[PBE] LaLuO3 (No. 156): mean atomic volume = 14.7 Å3/atom
[PET-MAD-S 1.6 (machine-learned potential)] ordered Cd0.2Zn0.8S (No. 119), +3% isotropic strain within the (110) plane: mean atomic volume = 21.0 Å3/atom
[PBE] ordered K0.5Li0.5NbO3 (No. 155): mean atomic volume = 12.3 Å3/atom
[PBE] Ge2Sn (No. 156), -0.75% isotropic strain within the (0001) plane: mean atomic volume = 27.6 Å3/atom
[EAM (force field)] AuAg3 (No. 166): mean atomic volume = 16.9 Å3/atom
[PBE] OsFeNi6 (No. 12), +1.5% isotropic strain within the (001) plane: mean atomic volume = 11.6 Å3/atom
[PBE+D3] InGaAsSb (Pmm2), -2.4% biaxial strain in the (100) plane: mean atomic volume = 28.2 Å3/atom
[r²SCAN] ordered Sn0.25Si0.75O2 (No. 12): mean atomic volume = 8.8 Å3/atom
[r²SCAN] Pb3Cd3S2Se4 (No. 99), -0.8% isotropic strain within the (110) plane: mean atomic volume = 25.3 Å3/atom
[LDA] MnFeCo3Pt3 (No. 47): mean atomic volume = 12.1 Å3/atom
[PBE] Ag2Cu3InSn2 (No. 6), -1% isotropic strain within the (100) plane: mean atomic volume = 18.5 Å3/atom
[LAK] cubic CsPbBr3, +1.5% isotropic strain within the (001) plane: mean atomic volume = 43.9 Å3/atom; vs measured: unstrained CsPbBr3 (Pm-3m): volume 40.45 Å³/atom (diffraction)
[PBE] Pb2AlNbO6 (No. 123), +2% isotropic strain within the (001) plane: mean atomic volume = 12.8 Å3/atom
[MACE-MPA-0 (machine-learned potential)] Sr2HfRuO6 (C2/m), +1% biaxial strain in the (100) plane: mean atomic volume = 13.4 Å3/atom
[PBEsol] Ti2HfCN2 (No. 44), +0.5% uniaxial strain parallel to [100]: mean atomic volume = 10.3 Å3/atom
[LDA] cubic perovskite CsCaCl3 (Pm-3m): mean atomic volume = 28.9 Å3/atom
[PET-OMat-S (machine-learned potential)] CoNiPAs (Pmm2), at 8 GPa: mean atomic volume = 12.6 Å3/atom
[PBEsol] Ta2CrN3 (P-62m): mean atomic volume = 10.6 Å3/atom
[PBE] InSc5N6 (Cm): mean atomic volume = 13.8 Å3/atom
[r2SCAN+D3(BJ)-ATM] GaSnAs2 (R-3m), at 7.5 GPa: mean atomic volume = 19.3 Å3/atom
[PET-MAD-S 1.6 (machine-learned potential)] CdHgZn2Te4 (Cm), +3% uniaxial strain along [010]: mean atomic volume = 32.2 Å3/atom
[PET-OMAD-S (machine-learned potential)] beta-PbF2, -3% isotropic strain within the (111) plane: mean atomic volume = 16.7 Å3/atom; vs measured: unstrained PbF2 (Fm-3m): volume 17.46 Å³/atom (diffraction)
[PBE+U] Ag2Pb2Ni3O6 (No. 162): mean atomic volume = 15.5 Å3/atom
[PBE] TiPtSiGe (No. 31): mean atomic volume = 16.1 Å3/atom